We ran DFT (PBE) on HfZr₅N₆ (P6̄m2) (ε_biax = +2.4% in the (112̄0) plane) and found that its D(E) averaged from about 0.4 eV below to about 0.4 eV above EF is 0.308 states/eV per atom, its strain energy per atom is 21.99 meV per atom and its avg. in-plane stress (+ = tension) is 11.95 GPa.
When TiWN₂ (Pmm2) is calculated with DFT-LDA, the formation energy is -1.5 eV atom⁻¹.
When TaGe (F4̄3m) is calculated with DFT-LDA, the V/N is 24 A^3/atom.
We ran HSE06 hybrid DFT on Ba₂TiRuO₆ (P4/mmm) (ε_biax = -1.5% in the (001) plane) and found that its calculated band gap is 0.0 eV.
When MgCdTe₂ (P3m1) is calculated with DFT (PBEsol), the volumetric mass density is 4.841 g/cm³, the average distance from each atom to its closest neighbor is 2.791 Å, the cell parameter a is 4.565 Å, the unit-cell parameter c is 7.449 Å and the average of the 4 shortest interatomic distances from the Cd site is 2.804 Å.
When chromium trifluoride (CrF₃) (R3̄c) is calculated with DFT (PBE), the magnetic moment is 0.0 μ_B/atom.
When MgZn2Se3 (Imm2) (+1.5% uniaxial strain along [001]) is calculated with GLLB-SC, the directionally averaged hole effective mass (harmonic mean) is 0.381 mₑ.
We ran DFT (PBE) on V2Ni21C6 (Fm-3m) and found that its magnetic moment is 0.0 μ_B/atom.
We ran DFT (PBE) on MgZnO₂ (Pm) (ε_biax = -1% in the (010) plane) and found that its directionally averaged hole effective mass (harmonic mean) is 0.933 mₑ, its strain energy per atom is 1.508 meV per atom and its avg. in-plane stress (+ = tension) is -1.689 GPa.
We ran DFT (PBEsol) on NiTa2O6 (P-1) (-2% biaxial strain in the (001) plane) and found that its largest single-site spin moment (m_max) is 1.503 μ_B, its strain energy per atom is 5.464 meV per atom and its avg. in-plane stress (+ = tension) is -3.649 GPa. Experimentally, unstrained NiTa2O6 (tri-rutile, P42/mnm) has an ordered moment of 1.93 μB (for Ni, 2 K, neutron powder diffraction).
We ran DFT (PBE) on Sn₂Mo₂Se₃Te₅ (P3m1) and found that its D(E) averaged from about 0.4 eV below to about 0.4 eV above EF is 0.354 states/eV per atom.
When Sr₃ZrTiRuO₉ (P3m1) (uniaxial [0001] strain of -1.6%) is calculated with DFT (PBEsol), the V/N is 12 A^3/atom.
When B6N5P (P-6m2) is calculated with GFN1-xTB (tight binding) (remark: without LO-TO splitting), the highest optical phonon frequency at Γ is 2009 1/cm.
When nickel disilicide (NiSi₂) (I4/mmm) is calculated with AM05, the bulk modulus K is 155 GPa.
We ran DFT (PBEsol) on La₂PbSnO₆ (R3̄) and found that its electron effective mass is 0.96 mₑ.
We ran vdW-DF-cx on NbMo₂WS₈ (P6̄m2) and found that its V/N is 18 A^3/atom.
We ran r2SCAN meta-GGA on Li2CrO3 (C2/c) and found that its largest single-site spin moment (m_max) is 2.000 μ_B.
When ZrReS₄ (P6̄m2) (lattice parameters set to MoReS₄ values) is calculated with PBE+D3(BJ), the D(E) averaged from about 0.2 eV below to about 0.2 eV above EF is 0.827 states/eV per atom.
We ran rev-vdW-DF2 on molybdic oxide (MoO₃) (Cmcm) (uniaxially strained by +2.4% along [001], zero transverse strain) and found that its average distance from each atom to its closest neighbor is 1.809 Å, its minimum first-shell distance around Mo is 1.679 Å and its maximum first-shell bond length around molybdenum is 1.679 Å.
We ran PBE+D3(BJ) on Zn₂SbBr (R3m) (lattice parameters set to Zn₂AsBr values) and found that its average distance from each atom to its closest neighbor is 2.501 Å and its average of the 4 shortest interatomic distances from the Sb site is 2.457 Å.
We ran PET-OMat-S (machine-learned potential) on CoCuAl₂ (Fm3̄m) and found that its V/N is 12 A^3/atom.
When Li2IrCd (F-43m) (on the lattice of Li2IrGa) is calculated with DFT (PBEsol), the D(E) averaged from about 0.2 eV below to about 0.2 eV above EF is 0.284 states/eV per atom and the mean magnitude of the group velocity on the Fermi surface is 6.317 10⁵ m/s.
We ran DFT (PBE) on GeSi₃ (Fmm2) (uniaxial [001] strain of -1.5%) (remark: without LO-TO splitting) and found that its highest optical phonon frequency at Γ is 494 1/cm. In experiments on Si0.75Ge0.25 (diamond-type random alloy, Fd-3m), the highest zone-centre phonon is 502 cm⁻¹ (film, 300 K, Raman scattering).
We ran r2SCAN meta-GGA on perovskite rubidium manganese trifluoride and found that its G_VRH is 33.77 GPa, its polycrystalline Young's modulus (Hill) is 87.59 GPa, its largest single-site spin moment (m_max) is 4.216 μ_B, its Poisson's ratio (Voigt–Reuss–Hill average) is 0.297, its polycrystalline longitudinal sound velocity is 5.185 km/s and its vt (polycrystal) is 2.788 km/s. In the lab, it shows a shear modulus of 34.1 GPa (cubic perovskite, 295 K, Hill average of single-crystal elastic constants, ultrasonic pulse), a Poisson's ratio of 0.284 (cubic perovskite, 300 K, Hill average of measured single-crystal elastic constants, ultrasonic pulse), a longitudinal speed of sound of 5.115 km/s (perovskite, 300 K, Hill average of measured single-crystal constants, ultrasonic pulse) and a transverse speed of sound of 2.81 km/s (perovskite structure, polycrystal).